r2SCAN predicts that RuIr (space group No. 164) has a formation energy of -0.02 eV per atom.
LDA predicts that ordered GaP₀.₅Sb₀.₅(11-20) surface (space group No. 156) (8.1 Å film) has an ionization potential of 5.16 eV.
In the lab, Bi3Se4 (R-3m) shows a volume of 29.67 Å³/atom (diffraction). LDA predicts that Bi3Se4 (space group R-3m) has a volume of 27.4 Å³ per atom.
PBEsol gives the (100) surface of Ru3Ir (space group Imm2) (8.1 Å film) a surface energy of 3.89 J/m².
PBEsol gives a neutral Si-on-Pt antisite in orthorhombic PtSi (32-atom cell, Pt-rich) a formation energy of 4.49 eV.
LDA gives W₂Re(001) surface (space group No. 69) (13.2 Å film) a density of states at the Fermi level of 0.914 states/eV per atom.
SevenNet-0 (machine-learned potential) predicts that ordered Ge₀.₅Si₀.₅O₂(010) surface (space group No. 65) (6.2 Å film) has a surface energy of 0.72 J/m².
r2SCAN+D3(BJ) gives the (11-20) surface of LiCuS (space group P63/mmc) (9.7 Å film) an ionization potential of 5.68 eV.
PBEsol gives Sr substituting for Ba in Ba2ZrPbO6 (space group Fm-3m) (1 in 8) a lattice constant a of 8.452 Å, a mean distance from the doped site to its 12 nearest neighbours of 2.960 Å and a change in volume per atom of -0.491 %.
LDA gives a (110) film of LiAg₂Ge (about 9 Å thick, with In for the outermost Ag) a density of states within about 0.2 eV of the Fermi level of 0.277 states/eV per atom.
PBE predicts that Cd₂Zn₆SeS₅Te₂ (space group No. 35) has a calculated band gap of 0.84 eV.
WC predicts that a substitutional Sb impurity in a sheet of P (3.12% Sb) (remark: doubtful) has an electron affinity of 4.23 eV.
PBEsol predicts that TiTaC(11-20) surface (space group No. 160) (6.2 Å film) has a mean distance to the nearest neighbour of 2.077 Å, a distance between the film's outermost nuclei of 4.616 Å and a shortest distance between two atoms of 2.029 Å.
r2SCAN predicts that Na₂LiNi₃O₆(001) surface (space group No. 2) (18.6 Å film) has a net magnetic moment of 0.25 μB per atom.
PBEsol0 predicts that CdH₂ (space group No. 225) has a calculated band gap of 0.00 eV.
MACE-MPA-0 (machine-learned potential) gives a neutral C-site vacancy (next to 3 Ta and 3 Zr) in ZrTa₃C₄ (space group No. 11) (32-atom cell, from the pure elements) a formation energy of 0.87 eV.
HSE06 gives Zr on the Sn site in HfSnS₂Se₂ (space group No. 156) (1 in 4) a calculated widest gap near the Fermi level of 0.816 eV and a calculated gap between filled and empty levels of 0.816 eV.
revPBE predicts that B2 NiMn(110) surface (space group No. 221) (6.1 Å film) (remark: doubtful: it includes the strain energy of another functional's geometry) has a surface energy of 1.87 J/m².
Measurements on NiAl (Pm-3m) find a work function of 4.8 eV (single crystal, (110) face). PW91 gives the (001) surface of NiAl (space group P213) (4.6 Å film) a work function of 4.53 eV.
r2SCAN gives Ag on the Pd site in PdAu₂In₃ (space group No. 65) (1 in 6) a density of states within about 0.4 eV of the Fermi level of 0.329 states/eV per atom.
PET-MAD-S 1.6 (machine-learned potential) predicts that HfO₂(100) surface (space group No. 29) (10.4 Å film) has a surface energy of 1.52 J/m².
PBEsol predicts that the (001) surface of MnS2 (space group Pa-3) (8.2 Å film) (remark: doubtful) has a surface energy of 1.09 J/m².
r2SCAN predicts that the (110) surface of full-Heusler Co2ZrGa (space group Fm-3m) (4.2 Å film) (remark: doubtful: it includes the strain energy of another functional's geometry) has a surface energy of 1.86 J/m².
PBEsol predicts that HfSSe (space group P2/m) (remark: doubtful: it includes the strain energy of another functional's geometry) has a formation energy of -1.46 eV per atom.
rev-vdW-DF2 predicts that ZrTi₂N₃(001) surface (space group No. 71) (9.3 Å film) has a work function of 3.65 eV.
LDA predicts that FeCu₃(110) surface (space group No. 123) (3.6 Å film) (remark: doubtful: it includes the strain energy of another functional's geometry) has a surface energy of 2.52 J/m².
PBEsol gives a (100) film of ordered Hf₀.₅Ti₀.₅O₂ (about 12 Å thick (on the ordered crystal's own axes), with Te for the outermost O) an electron affinity of 4.63 eV.
PBEsol gives CdMg3SeTe2S (space group Pmm2) a static dielectric constant of 8.5.
HSE06 gives Cs₂PtH₃F₃(110) surface (space group No. 42) (12.4 Å film) a calculated smallest direct gap of 3.894 eV.
PET-MAD-S 1.6 (machine-learned potential) gives ordered Sr₀.₂₅Ca₀.₇₅Mg₂ (space group No. 156) a formation energy of -0.14 eV per atom.
PBE predicts that ordered MgS₀.₅Se₀.₅(11-20) surface (space group No. 156) (12.5 Å film) has a mean distance to the nearest neighbour of 2.459 Å, a distance between the film's outermost nuclei of 10.95 Å and a shortest distance between two atoms of 2.367 Å.
r2SCAN+D3(BJ) gives Sn on the Al site in AlPS₄ (space group No. 112) (1 in 4) a net spin moment of the cell of 1 μB and a largest spin moment on one atom of 0.166 μB.